Calculations on Ba5P4 (Pnma) (-0.8% [001] uniaxial strain) with PBEsol yield a cell length a of 8.303 Å, a cell length b of 16.45 Å, a c of 8.311 Å, a crystallographic density Dx of 4.743 g/cm^3, an average distance from each atom to its closest neighbor of 2.982 Å and a shortest Ba nearest-neighbour distance of 3.162 Å. In the lab, Ba5P4 (Pnma) shows a = 8.33, b = 16.503, c = 8.405 Å (diffraction, on the paper's own axes).

Calculations on ordered W0.75Mo0.25Se0.5Te1.5 (Pm) ((001) in-plane biaxial strain of -4.5%) with r2SCAN+D3(BJ) yield a cell length a of 5.870 Å, a cell length b of 3.290 Å, a c of 14.44 Å, a crystallographic density Dx of 9.353 g/cm^3, an average distance from each atom to its closest neighbor of 2.650 Å and a shortest Te nearest-neighbour distance of 2.686 Å.

With PBEsol, we obtain for MnPd2 (Pnma) (+1.5% uniaxial strain along [001]) a cell length a of 5.402 Å, a cell length b of 3.889 Å, a c of 8.160 Å, a crystallographic density Dx of 10.37 g/cm^3, an average distance from each atom to its closest neighbor of 2.657 Å and a shortest Pd nearest-neighbour distance of 2.648 Å.

With r2SCAN, we obtain for LaTaO4 (Cmc21) a cell length a of 3.956 Å, a cell length b of 14.73 Å, a c of 5.646 Å, a crystallographic density Dx of 7.750 g/cm^3 and an average distance from each atom to its closest neighbor of 2.024 Å. As measured, it has a = 3.948, b = 14.688, c = 5.679 Å (diffraction, on the paper's own axes).

Calculations on Fe3Li2TeO8 (P63mc) ((0001) in-plane biaxial strain of +4.5%) with PBE yield a cell length a of 6.223 Å, a c of 9.583 Å, a crystallographic density Dx of 4.515 g/cm^3, an average distance from each atom to its closest neighbor of 1.981 Å, a shortest O nearest-neighbour distance of 1.858 Å and a distance from O to its farthest first-shell neighbor of 2.183 Å.

Calculations on InBGe (P63/mmc) with PBEsol yield a cell length a of 3.519 Å, a c of 10.06 Å, a crystallographic density Dx of 6.100 g/cm^3 and an average distance from each atom to its closest neighbor of 2.433 Å.

With r2SCAN, we obtain for Hf3ZrO8 (Amm2) (+2% uniaxial strain along [001]) a cell length a of 3.565 Å, a cell length b of 7.127 Å, a c of 10.58 Å, a crystallographic density Dx of 9.322 g/cm^3, an average distance from each atom to its closest neighbor of 2.048 Å and a shortest Zr nearest-neighbour distance of 2.062 Å.

Calculations on FeCo3 (Pmm2) (+0.5% biaxial strain in the (001) plane) with PBEsol yield a cell length a of 2.479 Å, a cell length b of 4.068 Å, a c of 4.250 Å, a crystallographic density Dx of 9.012 g/cm^3, an average distance from each atom to its closest neighbor of 2.453 Å and a shortest Co nearest-neighbour distance of 2.446 Å.

With r2SCAN, we obtain for Ge2Sb2SeTe4 (Cm) a cell length a of 13.66 Å, a cell length b of 5.982 Å, a c of 9.681 Å, a crystallographic density Dx of 5.787 g/cm^3, an average distance from each atom to its closest neighbor of 2.758 Å and a β (conventional cell) of 134.8 deg.

Calculations on BiSnBr (P3m1) with r2SCAN+D3(BJ) yield a cell length a of 4.473 Å, a c of 5.870 Å, a crystallographic density Dx of 6.654 g/cm^3, an average distance from each atom to its closest neighbor of 3.042 Å, a shortest Sn nearest-neighbour distance of 2.902 Å and a distance from Sn to its farthest first-shell neighbor of 2.902 Å.

With PBE+D3(BJ), we obtain for Sn2VS3Se3 (P3m1) a cell length a of 3.617 Å, a c of 17.47 Å, a crystallographic density Dx of 5.213 g/cm^3, an average distance from each atom to its closest neighbor of 2.572 Å, a shortest S nearest-neighbour distance of 2.569 Å and a distance from S to its farthest first-shell neighbor of 2.574 Å.

With r2SCAN, we obtain for ordered CdSe0.5Te0.5 (R3m) a cell length a of 4.490 Å, a c of 22.00 Å, a crystallographic density Dx of 5.596 g/cm^3 and an average distance from each atom to its closest neighbor of 2.704 Å.

Calculations on Na3Cl2Br (I4/mmm) with PBEsol yield a cell length a of 4.043 Å, a c of 17.10 Å, a crystallographic density Dx of 2.611 g/cm^3, an average distance from each atom to its closest neighbor of 2.795 Å, a shortest Br nearest-neighbour distance of 2.859 Å and a distance from Br to its farthest first-shell neighbor of 2.924 Å.

With PBE, we obtain for Cu2TeSe (P-6m2) (-3% biaxial strain in the (0001) plane) a cell length a of 3.931 Å, a c of 5.621 Å, a crystallographic density Dx of 7.367 g/cm^3, an average distance from each atom to its closest neighbor of 2.646 Å, a shortest Te nearest-neighbour distance of 2.719 Å and a distance from Te to its farthest first-shell neighbor of 2.719 Å.

Calculations on Cd2Zn2S3Se (P3m1) (-1.5% biaxial strain in the (0001) plane) with PBEsol yield a cell length a of 3.915 Å, a c of 13.41 Å, a crystallographic density Dx of 4.950 g/cm^3, an average distance from each atom to its closest neighbor of 2.398 Å, a shortest Zn nearest-neighbour distance of 2.310 Å and a distance from Zn to its farthest first-shell neighbor of 2.373 Å.

With PBE, we obtain for ordered Ca0.5Sr0.5SnO3 (P4/mmm) (at 3 gigapascals) a cell length a of 4.062 Å, a c of 8.123 Å, a crystallographic density Dx of 5.712 g/cm^3, an average distance from each atom to its closest neighbor of 2.194 Å and a ⟨dNN⟩ (Sn site, 6-fold coordination) of 2.031 Å.

With PBE+U, we obtain for Mn2CrFe3O8 (R-3m) a cell length a of 6.086 Å and a c of 14.96 Å.

Calculations on monoclinic AlGaO3 (C2/m) (-0.8% [100] uniaxial strain) with PBEsol yield a cell length a of 12.01 Å, a cell length b of 3.003 Å, a c of 5.728 Å, a crystallographic density Dx of 4.785 g/cm^3, an average distance from each atom to its closest neighbor of 1.808 Å and a shortest O nearest-neighbour distance of 1.765 Å.

With PBE, we obtain for ordered Ba0.5Sr0.5ZrS3 (P-6m2) (at 0.5 gigapascals) a cell length a of 6.822 Å, a c of 6.220 Å, a crystallographic density Dx of 3.973 g/cm^3, an average distance from each atom to its closest neighbor of 2.728 Å, a shortest Ba nearest-neighbour distance of 3.412 Å and a distance from Ba to its farthest first-shell neighbor of 3.650 Å.

Calculations on Ag6Mo (Fm-3m) (-1.5% [111] uniaxial strain) with PBEsol yield a cell length a of 8.040 Å, a crystallographic density Dx of 9.501 g/cm^3, an average distance from each atom to its closest neighbor of 2.823 Å, a shortest Ag nearest-neighbour distance of 2.823 Å, a distance from Ag to its farthest first-shell neighbor of 2.862 Å and a mean transverse normal strain of 0.558 %.

With PBE, we obtain for ordered Sn0.5Si0.5O2 (Pmn21) ((001) in-plane biaxial strain of -1.2%) a cell length a of 2.951 Å, a cell length b of 9.078 Å, a c of 4.533 Å, a crystallographic density Dx of 5.765 g/cm^3, an average distance from each atom to its closest neighbor of 1.871 Å and a shortest Si nearest-neighbour distance of 1.784 Å.

With PBEsol, we obtain for Zr2TiTaSi8 (P2) a cell length a of 4.880 Å, a cell length b of 8.729 Å, a c of 4.883 Å, a crystallographic density Dx of 5.820 g/cm^3, an average distance from each atom to its closest neighbor of 2.564 Å and a β (conventional cell) of 119.3 deg.

Calculations on Al3ScO6 (Cm) ((100) in-plane biaxial strain of +0.5%) with PBE yield a cell length a of 10.89 Å, a cell length b of 2.974 Å, a c of 6.417 Å, a crystallographic density Dx of 3.688 g/cm^3, an average distance from each atom to its closest neighbor of 1.879 Å and a shortest Al nearest-neighbour distance of 1.769 Å.

With PBEsol, we obtain for GaIn2PAs2 (Immm) (at 2 gigapascals) a cell length a of 3.821 Å, a cell length b of 5.472 Å, a c of 11.52 Å, a crystallographic density Dx of 6.619 g/cm^3 and an average distance from each atom to its closest neighbor of 2.647 Å.

Calculations on InGaPSb (R3m) (-0.8% uniaxial strain along [0001]) with PBE yield a cell length a of 4.294 Å, a c of 21.27 Å, a crystallographic density Dx of 4.945 g/cm^3, an average distance from each atom to its closest neighbor of 2.590 Å, a shortest Ga nearest-neighbour distance of 2.559 Å and a distance from Ga to its farthest first-shell neighbor of 2.681 Å.

Calculations on Sn2Co6VGe4 (P6/mmm) with PBE yield a cell length a of 5.116 Å and a c of 8.035 Å.

Calculations on Ni3Co2Fe5 (P2/m) (+1% [010] uniaxial strain) with PBEsol yield a cell length a of 6.074 Å, a cell length b of 2.506 Å, a c of 7.347 Å, a crystallographic density Dx of 8.799 g/cm^3, an average distance from each atom to its closest neighbor of 2.467 Å and a shortest Co nearest-neighbour distance of 2.463 Å.

With r2SCAN, we obtain for MnCuO2 (P-1) (at 3 gigapascals) a cell length a of 2.860 Å, a cell length b of 3.082 Å, a c of 5.872 Å, a crystallographic density Dx of 5.584 g/cm^3, an average distance from each atom to its closest neighbor of 1.848 Å and a shortest O nearest-neighbour distance of 1.825 Å. In experiments on MnCuO2 (crednerite, C2/m) at ambient pressure, the density is 5.46 g/cm³ (calculated from X-ray cell). In experiments on MnCuO2 (P-1), a = 2.88 Å (2 K, neutron powder diffraction, on the paper's own axes).

With PBEsol, we obtain for ordered Si2.5Ge0.5N4 (Pm) (+1.5% [100] uniaxial strain) a cell length a of 7.793 Å, a cell length b of 2.934 Å, a c of 7.693 Å, a crystallographic density Dx of 3.556 g/cm^3, an average distance from each atom to its closest neighbor of 1.745 Å and a shortest N nearest-neighbour distance of 1.720 Å.

Calculations on Ba2SrTi3O9 (Amm2) (-2.25% uniaxial strain along [100]) with r2SCAN yield a cell length a of 3.866 Å, a cell length b of 17.07 Å, a c of 5.724 Å, a crystallographic density Dx of 5.713 g/cm^3, an average distance from each atom to its closest neighbor of 2.057 Å and a shortest Sr nearest-neighbour distance of 2.679 Å.

With PBEsol, we obtain for ZrAl2SrO6 (I-42m) (at 5 gigapascals) a cell length a of 5.142 Å, a c of 7.462 Å, a crystallographic density Dx of 5.535 g/cm^3, an average distance from each atom to its closest neighbor of 1.964 Å, a shortest Al nearest-neighbour distance of 1.865 Å and a distance from Al to its farthest first-shell neighbor of 1.894 Å.

With PBE+U, we obtain for MoCoSr4O8 (Cmmm) a cell length a of 5.605 Å, a cell length b of 12.77 Å and a c of 5.603 Å.